At the DFT-r2SCAN level, tantalum carbide (TaC) (space group R3m) shows a mean density of states in a window of roughly ±0.2 eV centred on EF of 0.394 states/eV per atom.
According to MACE-MPA-0 (machine-learned potential), BaSrZrSnO₆ (space group P4/nmm) has a formation energy of -2.85 eV per atom.
At the DFT-r2SCAN level, Y₂HfSiO₇ (space group Cm) shows a calculated band gap Eg of 5.36 eV.
According to DFT-PBE, LaGaCuS4 (space group I4mm) (at 15 GPa) has a V/N of 17.3 Å³/atom.
According to MACE-MPA-0 (machine-learned potential), ordered Sn₀.₁₂₅Si₀.₃₇₅Ge₀.₅ (space group P-43m) (+1% isotropic strain within the (001) plane) has a V/N of 23.4 Å³/atom.
According to PET-OMat-S (machine-learned potential), ordered GeSe₀.₅Te₀.₅ (space group Cm) has a V/N of 26.3 Å³/atom.
According to optB88-vdW, a free-standing 2D crystal of lead telluride (PbTe) has a mean in-plane stiffness (2D Young's modulus) of 40.58 N/m.
At the RPBE+D3 level, GaBNAs (space group P-6m2) shows an average electron effective mass of 0.17 mₑ.
In experiments on unstrained GeO2 (rutile, P42/mnm), the band gap is 4.6 eV (single crystal, spectroscopic ellipsometry). At the GW (G0W0@PBE) level, rutile GeO2 (space group P42/mnm) (+1.6% uniaxial strain along [100], other dimensions held) shows a calculated band gap Eg of 2.86 eV.
According to vdW-DF-cx, HfMoTi2O8 (space group Pmmm) has a largest local magnetic moment (spin contribution) of 1.412 μ_B.
In the lab, BiFeO3 (R3c) shows an ordered moment of 3.9 μB (for Fe, give or take 0.2, including the spin that spreads onto neighbouring oxygen, at 5 K, by inelastic neutron scattering, on a single crystal). According to DFT-PBEsol, BiFeO3 (space group R3m) has a mean density of states in a window of roughly ±0.2 eV centred on EF of 0.558 states/eV per atom, a spin polarization near the Fermi level of -59.48 % and a largest local magnetic moment (spin contribution) of 2.842 μ_B.
At the rev-vdW-DF2 level, tantalum monoboride (TaB) (space group Fm-3m) (remark: without LO-TO splitting) shows a top zone-centre optical mode of 588 cm-1.
At the MACE-MPA-0+D3(BJ) (machine-learned potential) level, K2ClBr (space group R-3m) (-3% biaxial strain in the (0001) plane) shows a lowest zone-centre optic mode frequency (negative when imaginary) of 86.39 cm-1.
According to DFT-PBE, ZrAlB₄ (space group Pmmm) (+2% isotropic strain within the (001) plane) has a d_max from Zr to its first coordination shell of 2.530 Å and a lattice strain Δd/d0 of the (001) planes of -0.794 %.
At the DFT-PBEsol level, MgCr4O8 (space group F-43m) (spins ferromagnetic) shows a mean density of states in a window of roughly ±0.4 eV centred on EF of 0.501 states/eV per atom, a spin polarization near the Fermi level of 99.99 % and a largest local magnetic moment (spin contribution) of 2.703 μ_B.
At the DFT-r2SCAN level, Ga₃As₂Sb (space group I-4m2) shows a G_Hill of 42.04 GPa, a Hill Young's modulus EH of 103.7 GPa, a single-crystal elastic constant C11 of 128.2 GPa, a single-crystal elastic constant C12 of 21.02 GPa and a single-crystal elastic constant C13 of 44.85 GPa.
According to DFT-PBEsol, BaB₂ZrO₆ (space group R-3) (-2% isotropic strain within the (0001) plane) has a lattice strain Δd/d0 of the (0001) planes of 3.526 %.
At the DFT (LDA) level, RuCoNiSi₆ (space group P3m1) (+0.75% isotropic strain within the (0001) plane) (remark: doubtful) shows an E_strain of 1.310 meV per atom and an average in-plane normal stress (+ tensile, − compressive) of 2.422 GPa.
When unstrained NbP (I41md) is measured, the highest zone-centre phonon is 391 cm⁻¹ (single crystal, Raman at room temperature). At the DFT-PBEsol level, niobium phosphide (NbP) (space group I4₁md) (+0.5% isotropic strain within the (001) plane) (remark: without LO-TO splitting) shows a top zone-centre optical mode of 389 cm-1.
According to PBE+D3, ordered In₀.₅Ga₀.₅As₀.₅Sb₀.₅ (space group Pmm2) has a calculated band gap Eg of 0.00 eV.
At the DFT-PBEsol level, scheelite strontium tungstate (space group I4₁/a) (-4.5% biaxial strain in (001), no Poisson relaxation) (remark: doubtful) shows an average electron effective mass of 3.26 mₑ.
At the DFT-PBE level, CaMn₃V₄O₁₂ (space group Im-3) shows a mean density of states in a window of roughly ±0.4 eV centred on EF of 0.427 states/eV per atom, a spin polarization near the Fermi level of 77.65 % and a largest local magnetic moment (spin contribution) of 3.954 μ_B.
According to revPBE, a free-standing 2D crystal of molybdenum ditelluride (MoTe₂) has a mean in-plane stiffness (2D Young's modulus) of 75.74 N/m.
At the DFT-PBEsol level, Co₅Cu (space group P-62m) (uniaxial strain ε = +2.4% along [1-100]) (remark: doubtful) shows a σ (uniaxial, tension positive) of 6.183 GPa.
At the DFT-PBEsol level, lutetium niobate (LuNbO₄) (space group Cmmm) shows a calculated lowest direct bandgap of 2.403 eV.
According to r2SCAN+rVV10, AuInClBr (space group Amm2) (remark: doubtful: it includes the strain energy of another functional's geometry) has a formation energy of -0.63 eV per atom.
At the DFT-HSE06 level, ordered InP₀.₅As₀.₅ (space group P3m1) shows a calculated lowest direct bandgap of 0.430 eV.
According to r2SCAN+D3(BJ), SnPt₂S₃Se₃ (space group P3m1) has a V/N of 21.3 Å³/atom.
According to DFT-PBE, Hf2ZrNbO8 (space group R3m) has a V/N of 10.9 Å³/atom.
According to DFT-PBE, cesium silver antimony chloride double perovskite (space group Fm-3m) has a directionally averaged hole effective mass (harmonic mean) of 0.433 mₑ.
According to PBE+D3(BJ), β-gallium selenide has a lowest zone-centre optic mode frequency (negative when imaginary) of 19.57 cm-1.
At the revPBE level, Al₄GaB₇N₁₂ (space group P3m1) (remark: doubtful: it includes the strain energy of another functional's geometry) shows a formation energy of -0.64 eV per atom.